Cu₂In₂B [#71] was studied in PET-MAD-S 1.6 (machine-learned potential) (remark: without LO-TO splitting), where its highest zone-center phonon equals 454 cm-1. NbPdGa [#107] was studied in WC, where its density of states within about 0.2 eV of the Fermi level equals 0.397 states/eV per atom and its mean Fermi velocity equals 4.952 10⁵ m/s. Within DFT (PBEsol), Hf₄CN₃ [#47] (remark: doubtful: two programs disagree under PBEsol) is found to have a formation energy of -1.7 eV/atom. Within r²SCAN+rVV10, Cd₂ICl₃ [#8] (remark: doubtful: the result may have an error that comes from the set-up or the analysis) is found to have a mean distance from the Cd site to its first shell of neighbours of 2.691 Å. Within DFT (PBEsol), BaPdInAl [#160] is found to have an elastic constant C13 of 29.72 GPa, an elastic constant C33 of 68.36 GPa, an elastic constant C44 of 17.44 GPa, a Drude plasma energy (mean over directions) of 4.299 eV, a Drude plasma energy (in the basal plane) of 4.924 eV and a Drude plasma energy (along c) of 2.636 eV. GaAl3P3As [Pm] was studied in hybrid DFT (HSE06), where its formation energy equals -0.6 eV/atom. Ag₃PS₄ [#215] was studied in DFT-LDA, where its volume equals 20 Å³/atom. In experiments on Ag3PS4 (Pmn21), the volume is 21.32 Å³/atom (diffraction). Nb4Ru3Mo2 [P-3m1] was studied in HISS+SOC (remark: doubtful: the average over energy may be far from the value at the Fermi level itself, and can even change the other way), where its density of states within about 0.2 eV of the Fermi level equals 0.525 states/eV per atom.